Simulation summary

## Ag3AsSe4 in P-43m
HISS results
volume: 26.4 Å³/atom

## CaSe in F-43m
DFT (PBEsol) results
volume: 34.5 Å³/atom

## Ti2CoAl3 in P4/mmm, #123
HSE06 hybrid DFT results
volume: 14.4 Å³/atom

## Sc3RuLiAg in I4/mmm, #139
HSE06 hybrid DFT results
volume: 19.0 Å³/atom

## Ga3AlBP5 in R3m, #160, -1.5% uniaxial strain along [11-20]
HSE06 hybrid DFT results
volume: 18.5 Å³/atom

## Ag4I3Br in I-42m, #121
r2SCAN meta-GGA results
volume: 34.2 Å³/atom

## TiTa2Al2 in P4/mbm
SCAN results
volume: 16.5 Å³/atom

## HfCu4Au in F-43m
DFT (PBEsol) results
volume: 13.4 Å³/atom

## SrCuAl2Si in C2, #5
r2SCAN meta-GGA results
volume: 19.4 Å³/atom

## AlSCl in R3m
rev-vdW-DF2 results
volume: 23.1 Å³/atom

## Ru2Co in P6_3/mmc, #194
SevenNet-l3i5 (machine-learned potential) results
volume: 12.7 Å³/atom

## InAl2P2Sb in P3m1, #156
r2SCAN meta-GGA results
volume: 24.8 Å³/atom

## Cs2FeCdC6N6 in Fm-3m, #225, at 2 GPa
r2SCAN meta-GGA results
volume: 18.7 Å³/atom

## ZrGeO4 in I41/a, +0.75% biaxial strain in the (001) plane
rigid-ion Morse (force field) results
volume: 10.6 Å³/atom
experiment: unstrained ZrGeO4 (I41/a): volume 10.41 Å³/atom (diffraction)

## Cd2ZnSeTe2 in P3m1, #156
Stillinger-Weber (force field) results
volume: 30.0 Å³/atom

## KBiSe2 in R3m, at 3 GPa
r2SCAN meta-GGA results
volume: 28.7 Å³/atom
experiment: KBiSe2 (R-3m) at ambient pressure: volume 30.22 Å³/atom (298 K, diffraction)

## Y2HfTi3Ir4 in C222, #21, -1.6% uniaxial strain along [100]
HSE06 hybrid DFT results
volume: 19.6 Å³/atom

## Mg2TiSe4 in Fd-3m, #227, at 1.5 GPa
PET-OMAD-S (machine-learned potential) results
volume: 22.6 Å³/atom

## A15 Mo3Sn in Pm-3n, #223
PET-OMAD-S (machine-learned potential) results
volume: 16.2 Å³/atom

## Ag2PbGeCl6 in R3, #146
HISS results
volume: 28.7 Å³/atom

## SiF4 in I-43m, #217
rVV10 results
remark: doubtful: two programs disagree under rVV10
volume: 15.2 Å³/atom
experiment: volume 15.83 Å³/atom (diffraction)

## NiIn2 in Fm-3m
HSE06 hybrid DFT results
volume: 19.6 Å³/atom

## Ag2HOCl in P4mm, #99
optB88-vdW results
volume: 15.3 Å³/atom

## rutile IrO2, +1% uniaxial strain along [100]
OFR2 results
volume: 10.7 Å³/atom
experiment: unstrained IrO2 (P42/mnm): volume 10.68 Å³/atom (diffraction)